{"compound": "Pt₂Ni intermetallic", "space_group": "Cmcm", "method": "AM05", "remark": "doubtful: it includes the strain energy of another functional's geometry", "formation enthalpy [eV per atom]": -0.1}
{"compound": "C₁₀H₆N₄O₄", "space_group": "Fmmm", "method": "r²SCAN+D3(BJ)", "volume per atom [A^3/atom]": 9, "expt.": "volume = 9.86 Å³/atom (293 K, diffraction)"}